Task: estimate the LDA result for a (110)-oriented film of aluminum arsenide (AlAs) (approximately 12 Å thick).
Answer: electron affinity 4.5 eV

Task: estimate the LDA result for Nb_Ti in a sheet of CdTiCl₆ (sublattice concentration 1/4).
Answer: ionization energy 5.9 eV

Task: estimate the PW91 result for the (111) facet of face-centered cubic platinum (9.2 Å thick film).
Answer: density of states within about 0.2 eV of the Fermi level 1.910 states/eV per atom

Task: estimate the PBEsol result for Na₃Cl₂Br [C2/m].
Answer: volume 23 Å³/atom

Q: What does r2SCAN+D3(BJ) give for a nanosheet of ordered WSe₁.₇₅S₀.₂₅ [R3m] (layer number N = 1)?
A: The hole mass (harmonic mean over directions) is 0.419 m_e.

Task: estimate the PBE+D3(BJ) result for a nanosheet of ordered GaTe₀.₅Se₀.₅ [P6₃mc] (4 monolayers).
Answer: cleavage energy 0.3 J/m2

Q: What does PBEsol give for the (110) facet of HfNbC₂ [P4/mmm] (6.8 Å thick film)?
A: The density of states within about 0.2 eV of the Fermi level is 0.268 states/eV per atom.

Q: What does PBEsol give for the (110) facet of ordered Hf₀.₅Ti₀.₅GeSi [F222] (8.7 Å thick film)?
A: The calculated band gap is 0.0 eV.

Task: estimate the PBE result for the (010) facet of NbWMo [Fmm2] (11.3 Å thick film) (remark: doubtful: it includes the strain energy of another functional's geometry).
Answer: surface energy 2.8 J/m2

Q: What does PBEsol give for CoNiSi₂ [Pmc2₁]?
A: The density of states within about 0.4 eV of the Fermi level is 0.340 states/eV per atom.

Task: estimate the r2SCAN+rVV10 result for the (101̄0) facet of ordered Mg₀.₅Zn₀.₅Se [R3̄m] (4.4 Å thick film).
Answer: ionization energy 4.6 eV

Q: What does HSEsol give for the (110) facet of zinc-blende copper(I) chloride (5.8 Å thick film) (remark: doubtful: the cells may differ in a second way, such as a distortion that only some of them made, so their differences needn't come from the stated change)?
A: The calculated band gap is 3.0 eV.
Experiment gives bulk CuCl (F-43m) a band gap of 3.39 eV (2 K).

Task: estimate the revPBE+D3(BJ) result for the (112̄0) facet of CaCuP [P6₃/mmc] (6.1 Å thick film).
Answer: ionization energy 4.0 eV

Q: What does SCAN give for NaReO4 [I41/a]?
A: The calculated widest gap near the Fermi level is 4.005 eV and the calculated gap between filled and empty levels is 4.005 eV.

Q: What does PET-OMat-S (machine-learned potential) give for Nᵢ⁰ in ordered Hf₀.₅Zr₀.₅H₂ [C2/m] (24-atom supercell, referenced to the pure elements)?
A: The formation energy is -0.7 eV.

Task: estimate the LDA result for the (110) facet of aluminum nitride (AlN) [Fm3̄m] (5.7 Å thick film) (remark: doubtful: it includes the strain energy of another functional's geometry).
Answer: surface energy 3.7 J/m2

Q: What does LDA give for the (110) facet of HfSnS₄ [Imma] (7.8 Å thick film)?
A: The ionization energy is 6.3 eV.

Q: What does PBEsol give for ordered Ga₀.₈Al₀.₂N [I4̄]?
A: The transverse speed of sound in a polycrystal is 4.421 km/s and the elastic Debye temperature is 654.3 K.

Task: estimate the PBE result for NbSF2 [P4/mmm].
Answer: density of states within about 0.4 eV of the Fermi level 0.493 states/eV per atom

Q: What does MACE-MPA-0 (machine-learned potential) give for a neutral O vacancy (next to 3 Al and 1 Cd) in MgCdAl4O8 [F-43m] (28-atom cell, from the pure elements)?
A: The formation energy is 5.1 eV.

Task: estimate the revPBE result for the (001) facet of cobalt antimony sulfide (CoSbS) [P2₁3] (5.8 Å thick film).
Answer: ionization energy 4.2 eV

Q: What does PBE give for Pbᵢ⁰ in YPb₂TaO₆ [Amm2] (calculated in a cell of 30 atoms)?
A: The largest shift of a host atom is 0.937 Å.

Task: estimate the LDA result for the (0001) surface of Ti3Pb [P63/mmc] (9.5 Å film) (remark: doubtful: it includes the strain energy of another functional's geometry).
Answer: surface energy 1.8 J/m2

Task: estimate the revPBE result for GaAl₂N₃ [Cm] (remark: doubtful: it includes the strain energy of another functional's geometry).
Answer: formation energy -0.9 eV/atom